HfPt₂Te₆ in #148 was studied in vdW-DF3-opt2 (remark: doubtful: it relaxed to a cell whose proportions differ from the given one's by over 8%), where its density of states within about 0.2 eV of the Fermi level equals 0.395 states/eV per atom.
Within HSE06, GeNiTa in #189 (remark: doubtful: it includes the strain energy of another functional's geometry) is found to have a formation energy of -0.43 eV/atom.
AsCu₃ in #221 was studied in PBEsol, where its formation energy equals 0.58 eV/atom. As measured, AsCu3 (phase not stated) has a formation enthalpy of -2.8 kcal/mol (298 K).
Within r2SCAN+D3(BJ)-ATM, monoclinic HfO2 in P21/c is found to have a lowest optical phonon at the zone centre (negative if imaginary) of 115.9 cm⁻¹, a mean electronic relative permittivity of 4.547 and a long-wavelength refractive index (mean over directions) of 2.132. Measurements on HfO2 (monoclinic, P21/c) find a refractive index of 1.88 (film, at 630 nm, sputtered 120 min, 410 nm thick, spectrophotometry). Measurements on HfO2 (phase not stated) find an electronic permittivity of 4 (refractive index squared).
Within LDA, Cs2PbClI3Br2 in Fmm2 is found to have a volume of 36.6 Å³/atom.
L12 CrPt3 in Pm-3m was studied in r2SCAN, where its lattice constant a equals 3.896 Å, its density equals 17.89 g/cm³ and its mean distance to the nearest neighbour equals 2.755 Å. When it is measured, a = 3.873 Å (diffraction).
Within PBEsol, TiAl3-type InPd₃ ((110) in-plane biaxial strain of +1%) is found to have a lowest optical phonon at the zone centre (negative if imaginary) of 134.3 cm⁻¹.
Within PBEsol, SnTaNbSO5 in Cm is found to have a formation energy of -2.13 eV/atom.
Within SevenNet-0 (machine-learned potential), C₃HfTa₂V in #160 is found to have a volume of 12.5 Å³/atom.
Within HSE06, GeV₇ in #200 is found to have a density of states within about 0.2 eV of the Fermi level of 0.565 states/eV per atom.
Within MACE-MPA-0 (machine-learned potential), Au₄Hf in #87 is found to have a bulk modulus of 154 GPa.
ordered Mg₀.₅CdZn₀.₅SO in #6 was studied in r2SCAN, where its computed band gap equals 1.61 eV.